Computed values

formula  space group  system  measured  method  remark  result
zinc-blende CdS  F-43m, No. 216  at 2 GPa  CdS (zincblende, F-43m) at ambient pressure: band gap 2.4 eV (300 K, direct)  GW (G0W0 from PBE)  -  calculated E_gap 2.0 eV
ZrAl2BaO6  I-42m, No. 121  -  -  revPBE  -  hole effective mass (harmonic mean over directions) 0.999 m0
FeInO3  P63/mmc, No. 194  -1% biaxial strain in the (0001) plane  unstrained FeInO3 (P63/mmc): volume 11.67 Å³/atom (296 K, diffraction)  PET-OMat-S (machine-learned potential)  -  cell volume per atom 12 Å³ per atom
ScYSi2O7  C2, No. 5  +3.6% biaxial strain in the (001) plane  -  r2SCAN  -  distance from Sc to its farthest first-shell neighbor 2.174 angstrom; (001) out-of-plane strain -3.749 %
HgNa2I4  I-4, No. 82  -  -  PBEsol  -  formation energy from the elements -1.0 eV per atom
ZnCaO2  P-4m2, No. 115  -  -  rigid-ion Morse (force field)  -  Voigt–Reuss–Hill shear modulus 12.87 GPa; Young's modulus (Voigt–Reuss–Hill average) 36.76 GPa; elastic constant C11 149.7 GPa; elastic constant C12 93.62 GPa; elastic constant C13 99.64 GPa; elastic constant C33 85.72 GPa
Al4FeHgS8  F-43m, No. 216  -  -  PBE  -  net magnetization 0.3 μB per atom
TiZrN2  P4/mmm, No. 123  -  -  PET-OMat-S (machine-learned potential)  -  relative total energy (C2/m phase taken as zero) 22.11 meV/atom
rock-salt GeS  -  -  -  LDA  -  longitudinal wave speed c_L in a polycrystal 5.701 km/s; speed of sound (shear waves, polycrystal) 3.465 km/s; θ_D from the mean sound velocity 431.1 K
ZrHf3S8  I-42m, No. 121  -  -  SevenNet-l3i5 (machine-learned potential)  -  formation energy from the elements -1.3 eV per atom
Mn4Al11  P-1  +1.2% biaxial strain in the (100) plane  Mn4Al11 (P-1): a = 5.088, b = 8.844, c = 5.056 Å (single crystal, 295 K, single-crystal XRD, on the paper's own axes)  PBE  -  a 4.998 angstrom; b 5.105 angstrom; lattice parameter c 8.874 angstrom; theoretical density 4.003 g/cm³; mean nearest-neighbour distance 2.464 angstrom; minimum first-shell distance around Al 2.380 angstrom
Cd4TeS3  P-43m, No. 215  +2.4% uniaxial strain along [111], other dimensions held  -  PBEsol  without LO-TO splitting  top zone-centre optical mode 257 cm⁻¹
Al6Co2Pt  P4/mmm, No. 123  at 8 GPa  -  PBE  -  cell volume per atom 15 Å³ per atom
CrNaSe2  R-3m, No. 166  +1.5% uniaxial strain along [1-100]  unstrained CrNaSe2 (R-3m): ordered moment 2.3 μB (for Cr, neutron diffraction)  r2SCAN  -  hole effective mass (harmonic mean over directions) 0.668 m0; maximum spin magnetic moment on a single atom 3.148 μ_B
ZnHgSeTe  R3m, No. 160  -3% biaxial strain in the (10-10) plane, other dimensions held  -  HSE06  -  calculated E_gap 0.7 eV
SnSi4C2Ge3  Cm, No. 8  -1% biaxial strain in the (001) plane  -  PBEsol  -  cell volume per atom 17 Å³ per atom